Simulation summary

1. 3R-copper indium oxide: r²SCANh cell parameter a 3.297 Å, lattice constant c 17.292 Å [lab value: a = 3.29, c = 17.39 Å (3-layer polytype, powder)]